{"compound": "Ta2YLaO8", "space_group": "P2, No. 3", "method": "DFT (PBEsol)", "formation energy from the elements [eV per atom]": -3.34}
{"compound": "C12H14Cl2P2O8", "space_group": "P-1, No. 2", "method": "rVV10", "shear modulus (VRH average) [GPa]": 4.87, "VRH Young's modulus [GPa]": 13.20, "Poisson's ratio (Hill)": 0.355}
{"compound": "α-quartz GeO2", "space_group": "P3121", "system": "+0.75% uniaxial strain along [1-100]", "method": "DFT (r2SCAN)", "theoretical minimum direct band gap [eV]": 4.135, "measured": "unstrained GeO2 (hexagonal, quartz type, P3121): band gap 6.6 eV"}
{"compound": "UNi2P2O10", "space_group": "P-1", "method": "DFT (PBEsol)", "density [g/cc]": 5.240, "average nearest-neighbor distance ⟨dNN⟩ [Å]": 1.683, "unit cell dimension a [Å]": 5.096, "length of lattice vector b [Å]": 5.572, "c-axis length [Å]": 7.362, "Ni-site bond length averaged over the 4 nearest neighbours [Å]": 2.035}
{"compound": "Sc2Ba2O5", "space_group": "P4/mmm, No. 123", "system": "20 GPa", "method": "DD-r²SCANH", "theoretical band gap [eV]": 3.73}
{"compound": "PtFe4", "space_group": "I4/m, No. 87", "system": "120° spiral spin structure", "method": "AM05", "theoretical band gap [eV]": 0.00}
{"compound": "ScGa2In5N8", "space_group": "P3m1, No. 156", "method": "DFT (r2SCAN)", "density [g/cc]": 6.253, "average nearest-neighbor distance ⟨dNN⟩ [Å]": 2.068, "unit cell dimension a [Å]": 3.455, "c-axis length [Å]": 22.36, "Sc-site bond length averaged over the 4 nearest neighbours [Å]": 2.095}
{"compound": "C10HgMn2O10", "space_group": "P-1, No. 2", "method": "rVV10", "volume [Å^3/atom]": 15.3, "measured": "volume 16.19 Å³/atom (diffraction)"}
{"compound": "GaPt6Sc", "space_group": "P4/mmm, No. 123", "method": "DFT (PBEsol)", "bulk modulus B [GPa]": 238}
{"compound": "Hg4Zn2SSe5", "space_group": "P3m1, No. 156", "method": "DFT (r2SCAN)", "density [g/cc]": 7.044, "average nearest-neighbor distance ⟨dNN⟩ [Å]": 2.547, "unit cell dimension a [Å]": 4.202, "c-axis length [Å]": 20.97, "Zn-site bond length averaged over the 4 nearest neighbours [Å]": 2.500}
{"compound": "Mn2ScP2", "space_group": "I4/mmm, No. 139", "method": "PBEsol+DMFT", "largest paramagnetic-state d-shell local moment at long times [Bohr magnetons]": 0.610, "largest instantaneous d-shell moment m_inst [Bohr magnetons]": 1.944, "quasiparticle mass renormalisation": 1.658}
{"compound": "MnHfF6", "space_group": "Fm-3m", "system": "spins up-up-down-down", "method": "DFT-LDA", "magnetization M [μB/atom]": 0.00}
{"compound": "Ga4V2Sc", "space_group": "I4/mmm, No. 139", "method": "hybrid DFT (HSE06)", "volume [Å^3/atom]": 15.3}
{"compound": "α-WCl6", "system": "+6.75% shear deformation between [1-100] and [11-20]", "method": "mTASK", "remark": "doubtful", "average electron effective mass [m_e]": 1.86}
{"compound": "GeBiSbS4", "system": "sheet", "method": "DFT (r2SCAN)", "average electron effective mass [m_e]": 0.17}
{"compound": "C4H10Br2CuN10", "space_group": "P-1, No. 2", "system": "4 GPa", "method": "r²SCAN+D3(BJ)", "remark": "doubtful", "average electron effective mass [m_e]": 4.78}
{"compound": "InGa5P6", "space_group": "Pmm2", "method": "DFT (r2SCAN)", "average electron effective mass [m_e]": 0.32}
{"compound": "VTi3O8", "space_group": "Pm, No. 6", "method": "DFT (PBEsol)", "formation energy from the elements [eV per atom]": -2.92}
{"compound": "WIrCoCu", "space_group": "F-43m", "system": "at 2 GPa", "method": "DFT-LDA", "mean density of states in a window of roughly ±0.2 eV centred on EF [states/eV per atom]": 0.752, "⟨vF⟩ [10⁵ m/s]": 2.438, "DOS spin polarization near EF [%]": 21.56, "largest single-site spin moment (m_max) [Bohr magnetons]": 0.788}
{"compound": "Ag2CuAu2", "space_group": "I4mm", "system": "on the lattice of Ag2CuIn2", "method": "hybrid DFT (HSE06)", "mean density of states in a window of roughly ±0.2 eV centred on EF [states/eV per atom]": 0.265}
{"compound": "AgInTe2", "space_group": "I-42d", "system": "at 4 GPa", "method": "DFT (r2SCAN)", "volume [Å^3/atom]": 31.5, "measured": "AgInTe2 (I-42d) at ambient pressure: volume 33.02 Å³/atom (diffraction)"}
{"compound": "GaMnZrC", "space_group": "P-6m2, No. 187", "system": "in the TiMnGaC lattice", "method": "DFT (PBEsol)", "magnetization M [μB/atom]": 0.23}
{"compound": "Ni3CrTe4", "space_group": "R3m, No. 160", "system": "parallel spin alignment", "method": "HISS", "theoretical band gap [eV]": 0.00}
{"compound": "Ta2SrPb3O9", "space_group": "P-3m1, No. 164", "method": "DFT (PBEsol)", "formation energy from the elements [eV per atom]": -2.23}
{"compound": "Ag2InSbSe4", "space_group": "Ama2", "method": "DFT (PBEsol)", "hole effective mass (harmonic mean over directions) [m_e]": 0.464, "ΔE vs. I-4 order [meV atom⁻¹]": -1.039}
{"compound": "Heusler AlVMn2", "space_group": "Fm-3m, No. 225", "method": "DFT-LDA", "volume [Å^3/atom]": 11.5}
{"compound": "Ti6NiPt", "space_group": "Pm-3", "method": "r²SCAN+rVV10", "volume [Å^3/atom]": 15.2}
{"compound": "Ni7FeB4", "space_group": "Cmm2, No. 35", "method": "hybrid DFT (HSE06)", "remark": "doubtful", "formation energy from the elements [eV per atom]": -0.21}
{"compound": "CdAlZn6Ca8", "space_group": "Cmmm, No. 65", "method": "PET-OMat-S (machine-learned potential)", "lowest optical phonon frequency at Γ (imaginary shown as negative) [cm⁻¹]": 48.55}
{"compound": "CaSO", "space_group": "Imm2, No. 44", "method": "r²SCAN+D3(BJ)-ATM", "formation energy from the elements [eV per atom]": -1.97}
{"compound": "Ti5Cu3Pt2", "space_group": "P3m1", "method": "EAM (force field)", "volume [Å^3/atom]": 15.3}
{"compound": "calcite-type FeBO3", "system": "uniaxial [0001] strain of -1%", "method": "DFT (r2SCAN)", "remark": "doubtful", "average electron effective mass [m_e]": 3.75}